Computed values

1. Pt$_3$Pd$_2$Zn$_4$ (P$\bar{3}$m1), (10$\bar{1}$0) facet, 11.1-Å-thick slab: HISS theoretical band-gap energy 0.00 eV
2. La$_4$CoCl$_5$ (C2/m), (100) facet, 16.0-Å-thick slab: GGA-PBEsol theoretical band-gap energy 0.00 eV
3. GaAl3P2As2 (Amm2): MS-PBEl theoretical band-gap energy 1.54 eV
4. Nb$_5$Ir$_4$Rh (P4/mmm): r²SCAN theoretical band-gap energy 0.00 eV
5. V$_3$WAl$_2$C$_2$ (P3m1), (11$\bar{2}$0) facet, 7.3-Å-thick slab: GGA-PBEsol theoretical band-gap energy 0.00 eV
6. La$_4$Ag$_2$O (I4/mmm): HSEsol theoretical band-gap energy 0.00 eV
7. CdSiAsP (I2$_1$2$_1$2$_1$): LDA theoretical band-gap energy 1.04 eV
8. Ti$_2$NAs (R3m), (11$\bar{2}$0) facet, 7.8-Å-thick slab: HSE theoretical band-gap energy 0.00 eV
9. SrAu$_2$SnSe$_4$ (I222), (010) facet, 15.8-Å-thick slab: HSE theoretical band-gap energy 1.84 eV
10. β-RbSiH$_3$, (001) facet, 13.2-Å-thick slab: r²SCAN theoretical band-gap energy 2.47 eV
11. AgAlO$_2$ (I$\bar{4}$2d), (110) facet, 7.0-Å-thick slab: HSE theoretical band-gap energy 2.80 eV [expt.: AgAlO2 (Pna21): optical gap = 2.8 eV (give or take 0.1, at an unstated temperature, by diffuse reflectance, on a powder)]
12. Y$_2$Ir$_3$Ga (P6$_3$/mmc): r²SCAN theoretical band-gap energy 0.00 eV
13. PtPdZn$_4$, (100) film, film thickness ~8 Å, plane indexed on the ordered lattice, Mg replacing the outermost Zn atoms: HSE theoretical band-gap energy 0.00 eV
14. Ba2Sr2Se3Te (I4/mmm): vdW-DF-C09 theoretical band-gap energy 2.05 eV
15. Pd$_3$Te$_2$ (Cmcm): HSE theoretical band-gap energy 0.00 eV
16. Zr$_2$Si (I4/mmm): LDA theoretical band-gap energy 0.00 eV [expt.: Zr2Si (tetragonal, I4/mcm): band gap = 0 eV (metallic, no gap)]
17. SrGe$_2$ (R$\bar{3}$m), (11$\bar{2}$0) facet, 4.1-Å-thick slab: PBEsol+D3(BJ) theoretical band-gap energy 0.00 eV
18. TlCdSbBr$_6$ (P312), (11$\bar{2}$0) facet, 10.7-Å-thick slab: HSE theoretical band-gap energy 3.68 eV
19. body-centered cubic Sr, (111) facet, 13.5-Å-thick slab: WC theoretical band-gap energy 0.00 eV [expt.: bulk Sr (Fm-3m): band gap = 0 eV (a metal, no gap)]
20. YPt4Ge (Pmma), (001) surface, 13.7 Å film: HSE theoretical band-gap energy 0.00 eV
21. ordered Sn$_{0.2}$Ge$_{0.8}$S$_{0.4}$Te$_{0.6}$ (R3m): SOGGA theoretical band-gap energy 0.32 eV
22. Ta$_3$W$_2$Mo$_2$ (P$\bar{1}$), (001) facet, 11.9-Å-thick slab: r2SCAN+rVV10 theoretical band-gap energy 0.00 eV
23. Mg$_4$MnSTe$_4$ (I$\bar{4}$), (100) facet, 4.9-Å-thick slab: HISS theoretical band-gap energy 2.41 eV
24. MnFe$_5$GeGa (Amm2): HSEsol theoretical band-gap energy 0.00 eV
25. CsCl$_2$ (C2/m), (010) facet, 9.4-Å-thick slab: HSE theoretical band-gap energy 2.84 eV
26. PtCuAl (P$\bar{3}$m1), (11$\bar{2}$0) facet, 8.5-Å-thick slab: vdW-DF2 theoretical band-gap energy 0.00 eV
27. BaMg2Ag4Zn (R-3m), (11-20) surface, 9.2 Å film: HSE theoretical band-gap energy 0.00 eV
28. TiVO$_4$ (I4$_1$md), (100) facet, 9.7-Å-thick slab: HISS (remark: doubtful) theoretical band-gap energy 1.24 eV
29. Pt$_3$Ag$_2$ (I4/mmm), (110) facet, 7.8-Å-thick slab: HSE theoretical band-gap energy 0.00 eV
30. MgZr$_2$N$_3$ (Pnma), (001) facet, 4.8-Å-thick slab: HSE theoretical band-gap energy 0.00 eV
31. ordered V$_2$In$_{0.5}$Al$_{0.5}$C (P$\bar{6}$m2), (11$\bar{2}$0) facet, 5.9-Å-thick slab: HSE theoretical band-gap energy 0.00 eV
32. TiCo$_2$P$_2$ (P$\bar{3}$m1): HSE theoretical band-gap energy 0.00 eV